With HSE06, we obtain for AsGaInSb [Pmm2, no. 25] (-1.5% strain applied along the [100] axis) a theoretical minimum vertical band gap of 0.225 eV.
Calculations on Fe2Se3 [R-3c] with HSE06 (remark: doubtful) yield a theoretical minimum vertical band gap of 1.109 eV.
With DD-RSH-CAM, we obtain for M'-LuO₄Ta ((100) biaxial strain, ε = -2.4%) a theoretical minimum vertical band gap of 7.085 eV.
Calculations on O₂Si [C2, no. 5] (-2.4% biaxial (010) strain at constant perpendicular cell length) with GW (G₀W₀@HSE06) yield a theoretical minimum vertical band gap of 9.351 eV. In experiments on unstrained O2Si (P42/mnm), the optical gap is 8.75 eV (single crystal, 290 K, optical absorption threshold).
With GW (G₀W₀@HSE06), we obtain for O₄ScTa [I4₁md, no. 109] a theoretical minimum vertical band gap of 5.657 eV.
Calculations on Ba₂H₇Re [Cm, no. 8] ((001) biaxial strain, ε = -1.6%) with HISS+SOC yield a theoretical minimum vertical band gap of 2.963 eV.
With PBEsol, we obtain for Al₂B₂GaN₅ [Imm2, no. 44] (under 2 GPa pressure) a theoretical minimum vertical band gap of 2.792 eV.
Calculations on In₃O₆Sc [P6̄m2, no. 187] with rSCAN yield a theoretical minimum vertical band gap of 2.119 eV.
With HSE06, we obtain for GeMgS₄Zn [I4̄, no. 82] (-1.2% strain applied along the [110] axis) a theoretical minimum vertical band gap of 3.513 eV.
Calculations on In₄S₂SeTe₃ [P1, no. 1] (+2% biaxial (010) strain at constant perpendicular cell length) with HSE06 yield a theoretical minimum vertical band gap of 1.916 eV, an elastic strain energy of 3.583 meV/atom and a direction-averaged in-plane stress σip (positive for tension) of 0.819 GPa.
Calculations on BBr₂KMgO₃Zn [R3, no. 146] with LDA+U yield a theoretical minimum vertical band gap of 4.200 eV.
With LDA, we obtain for AgScSe₂ [R3m, no. 160] (-1.5% strain applied along the [0001] axis) a theoretical minimum vertical band gap of 1.387 eV.